Simulation summary

We ran MACE-MPA-0 (machine-learned potential) on Cd₃Mg₂S₄Te (space group No. 160) (fixed Mg₂Zn₃S₄Te cell) (remark: without LO-TO splitting) and found that its highest Γ-point phonon frequency is 431 cm^-1. When Zn₄Cu₃Au (space group No. 123) is calculated with r²SCAN (remark: without LO-TO splitting), the highest Γ-point phonon frequency is 209 cm^-1. When MoNa₃O₃F₃ (space group No. 146) (-1.5% biaxial strain parallel to (0001)) is calculated with r²SCAN (remark: without LO-TO splitting), the highest Γ-point phonon frequency is 926 cm^-1. When PtSnHf₂Se₈ (space group No. 10) (+2.4% [100] uniaxial strain) is calculated with rVV10, the lowest optical phonon frequency at Γ (imaginary shown as negative) is -52.00 cm^-1. We ran optB86b-vdW on Ni₂GeO₄ (nickel orthogermanate) (space group No. 227) (-2% biaxial strain parallel to (001)) and found that its magnetization M is 0.6 μB/atom. When ZnHgCdS₃ (space group No. 25) is calculated with r²SCAN, the calculated bandgap is 1.0 eV. We ran SG4 on Y3InO (space group Pm-3m) (on the lattice of Y3AlO) and found that its density of electronic states g(E) within roughly 0.2 eV on either side of the Fermi level is 0.528 states/eV per atom. When TlAgSe₂ (space group No. 122) (fixed AgInSe₂ cell) is calculated with HISS, the calculated bandgap is 0.3 eV. As measured, unstrained TlAgSe2 (phase not stated) has a band gap of 0.72 eV. When TiScMg (space group No. 129) is calculated with HSE06, the atomic volume is 21 A^3/atom. When Sr₆S₅Se (space group No. 12) is calculated with PET-MAD-S 1.6 (machine-learned potential) (remark: without LO-TO splitting), the highest Γ-point phonon frequency is 241 cm^-1. When chalcopyrite AgGaS2 (space group I-42d) is calculated with r2SCAN+D4, the calculated min. direct gap is 1.612 eV. When it is measured, the band gap is 2.64 eV (optical absorption edge). When Ti3ZnN2 (space group P63/mmc) is calculated with PET-MAD-S 1.6 (machine-learned potential), the E_form is -1.5 eV per atom.